First-principles data

[r2SCAN] Ca2 Ga7 Zn1 (P-4m2): volume = 19.4 Å³/atom
[r2SCAN] La1 Pd5 (Cmmm): volume = 17.4 Å³/atom [measured: La1 Pd5 (P6/mmm): volume 17.97 Å³/atom (diffraction)]
[r2SCAN] Nb2Ge (Pnma): volume = 17.1 Å³/atom
[r2SCAN+rVV10] In4 S8 Sb1 (Cm): volume = 25.1 Å³/atom
[r2SCAN] Ca3 Na1 O6 Ru1 (R-3c): volume = 12.4 Å³/atom
[r2SCAN+rVV10] Cd1 Mg2 Se5 Zn2 (Imm2): volume = 24.9 Å³/atom
[r2SCAN] Nb4AlC3 MAX phase: volume = 13.0 Å³/atom
[r2SCAN] Ti5Ru3 (P4/mmm): volume = 14.9 Å³/atom
[r2SCAN] Mn3V2O8 (Cmce): volume = 11.6 Å³/atom [measured: volume 11.96 Å³/atom (153 K, diffraction)]
[r2SCAN] Ni1 Sr2 (C2/m): volume = 37.6 Å³/atom
[HSE06+D3] As2 S1 Te2 (R-3m): volume = 23.6 Å³/atom
[HSE06] Sc2SiTe (R-3m): volume = 23.0 Å³/atom
[r2SCAN+U] Cu1 Na4 O3 (Cc): volume = 14.4 Å³/atom
[HSE06] Al1 Mg1 N1 O1 (Pca21): volume = 11.1 Å³/atom
[r2SCAN] Ga2 Mg1 N4 Si1 (I-42m): volume = 11.0 Å³/atom
[r2SCAN+rVV10] Ca4Au3Sb (Im-3m): volume = 24.3 Å³/atom
[r2SCAN] Ga1 O1 Y3 (Cmcm): volume = 21.1 Å³/atom
[r2SCAN+rVV10] Ca1 Cu1 F1 Se1 (P4/nmm): volume = 16.1 Å³/atom
[r2SCAN] Ag1 Ga1 Mg1 Te3 (Cc): volume = 31.8 Å³/atom
[r2SCAN+rVV10] Ge1 Si3 Te4 (R3m): volume = 25.5 Å³/atom
[r2SCAN] Bi1 F1 Nb2 O6 (Imma): volume = 14.3 Å³/atom
[r2SCAN] CaAu2Al (Pnma): volume = 20.4 Å³/atom
[r2SCAN] Ho2 Pt1 (Pnma): volume = 24.3 Å³/atom
[r2SCAN+rVV10] La2 O5 Sn1 (C2/c): volume = 17.2 Å³/atom